Computed values

Si<sub>4</sub>AsTe<sub>5</sub> (Immm) | r2SCAN+rVV10 | computed band-gap energy 0.00 eV
KBa2O (Cmme) | r2SCAN+rVV10 | computed band-gap energy 0.00 eV
Ga<sub>3</sub>Rh(NO<sub>2</sub>)<sub>4</sub>(NO<sub>3</sub>)<sub>16</sub> (P1) | HSE | computed band-gap energy 3.13 eV
MgIn2GeN4 (I-42m) | HSE06+D3 | computed band-gap energy 2.12 eV
KSi3As3 (Pbam) | evGW0 | computed band-gap energy 2.48 eV
Ga<sub>5</sub>As<sub>3</sub>Te<sub>3</sub> (Pmm2) | HSE | computed band-gap energy 0.36 eV
Bi<sub>8</sub>In<sub>3</sub>Nb<sub>4</sub>MoO<sub>28</sub> (P1) | HSE | computed band-gap energy 1.53 eV
La3Pd4In7 (C2/m) | r2SCAN+rVV10 | computed band-gap energy 0.00 eV
chalcopyrite silver aluminum disulfide (I-42d) | DD-r2SCANH with spin-orbit coupling | computed band-gap energy 3.80 eV [measured: band gap = 3.19 eV (the energy of the direct band-edge exciton, at 300 K, by thermoreflectance spectroscopy, on a single crystal)]
Mg3Cd8Zn4SnTe16 (I-4) | HSEsol | computed band-gap energy 0.80 eV
Zn<sub>2</sub>Sn<sub>2</sub>SbP<sub>3</sub> (C2) | DD-RSH-CAM with spin-orbit coupling | computed band-gap energy 0.98 eV
PbMg7Sb8F40 (P1) | HSE | computed band-gap energy 5.59 eV
IrSi<sub>3</sub>P<sub>3</sub> (P1) | HSE | computed band-gap energy 1.51 eV [measured: IrSi3P3 (Cm): smallest direct gap = 1.8 eV (powder, diffuse reflectance)]
LuBi16Mg7O48 (Fmmm) | r2SCANh | computed band-gap energy 0.00 eV
Sr<sub>2</sub>PoO (P4/nmm) | DD-r2SCANH with spin-orbit coupling | computed band-gap energy 2.53 eV
PbGe<sub>4</sub>Te<sub>4</sub>Se (R3m) | HSE | computed band-gap energy 0.91 eV
thallium tantalum selenide (Tl<sub>3</sub>TaSe<sub>4</sub>) (I-43m) | G0W0 with spin-orbit coupling | computed band-gap energy 2.76 eV
BaBi<sub>2</sub>O<sub>4</sub> (C2/m) | HSE | computed band-gap energy 3.72 eV
PbMg<sub>7</sub>Hg<sub>4</sub>Zn<sub>4</sub>S<sub>16</sub> (I-4), no spin | r2SCANh | computed band-gap energy 1.42 eV
BiIn26N27 (F-43m) | r2SCANh | computed band-gap energy 0.24 eV
ThFe2SiC (Cmcm) | r2SCAN+rVV10 | computed band-gap energy 0.00 eV
ErZr<sub>3</sub>Ir<sub>2</sub> (Fd-3m) | r²SCAN (remark: 4f levels left out) | computed band-gap energy 0.00 eV
YPd2Al (P63/mmc) | r²SCAN | computed band-gap energy 0.00 eV
Mg<sub>2</sub>Al<sub>2</sub>Se<sub>4</sub>S (P-3m1) | HSE | computed band-gap energy 2.40 eV